Simulation summary

formula  symmetry  system  theory  remark  result  lab value
In3AlP3Sb  Pmm2  on the lattice of In3AlAs3Sb  PET-OMat-S (machine-learned potential)  without LO-TO splitting  top optical phonon 328 cm-1  -
Zr₃ScO  Pm-3m  -  MACE-MPA-0 (machine-learned potential)  -  longitudinal speed of sound in a polycrystal 5.562 km/s; transverse speed of sound in a polycrystal 3.123 km/s; elastic Debye temperature 388.8 K  -
In3N2  R-3m  -  HSE06+D3(BJ)  -  calculated band gap 0.00 eV  -
Y₃MgSi₂  P4/mmm  -  MS-B86bl  -  volume 23.8 Å³/atom  -
HgO  P3221  +3% biaxial strain in the (11-20) plane  HSE06+D3(BJ)  -  volume 17.0 Å³/atom  unstrained HgO (Imm2): volume = 16.13 Å³/atom (diffraction)
Ga₂ZnPt₃  P4/mmm  -  hybrid DFT (HSE06)  -  volume 14.6 Å³/atom  -
PbCdSr₂Te₄  P2/m  -  HISS+SOC  -  calculated smallest direct gap 1.897 eV  -
PdBaS₂O₆  C2/c  -  DFT (r2SCAN)  -  volume 16.3 Å³/atom  -
Al₂InScN₄  R-3m  under biaxial strain of -2.4% in the (0001) plane  DFT (r2SCAN)  -  calculated band gap 1.71 eV  -
NbTi₂C₂Si  P6₃mc  -  N12  -  energy of formation -0.85 eV/atom  -
MoCrTa₄Ti₄  P-1  -  optPBE-vdW  -  energy of formation -0.01 eV/atom  -
Bi₂SnZnK₂  P3m1  -  hybrid DFT (HSE06)  -  volume 38.8 Å³/atom  -